When neutral V_In (site 1 of 6) in In₆PAs₅ (P3m1) (36-site supercell, all Δμ = 0 relative to the elemental phases) is calculated with DFT (PBEsol) (remark: doubtful), the formation energy is 3.19 eV.
When antifluorite Be₂B (Fm-3m) is calculated with DFT (PBE), the volume is 8.0 Å³ per atom. Experiment gives it a volume of 8.49 Å³/atom (diffraction).
We ran PW91 on TiVO₄ (P-42₁m) and found that its density of states within about 0.4 eV of the Fermi level is 0.373 states/eV per atom, its spin polarisation near the Fermi level is 92.31 % and its largest spin moment on one atom is 0.944 μB.
When the TaPO (010) surface (P2₁/c) (8.5 Å slab) is calculated with DFT (PBE), the work function is 4.50 eV.
We ran PBE+D3(BJ) on HfSe₂ (P-3m1) ((0001) biaxial strain, ε_∥ = -0.75%) and found that its theoretical gap between filled and empty levels is 0.169 eV.
We ran DFT (PBEsol) on the (110) surface of KHg2 (Imma) (4.3 Å film) and found that its work function is 2.77 eV.
We ran SevenNet-0 (machine-learned potential) on B_C (site 3 of 4) in Sn₂Si₃C₄Ge (Cm) (1/12 substitution) and found that its substitution energy is -0.18 eV.
When the Sn₂PbSeTe₂ (11-20) surface (P3m1) (6.6 Å slab) is calculated with DFT (PBEsol), the surface energy is 0.44 J/m².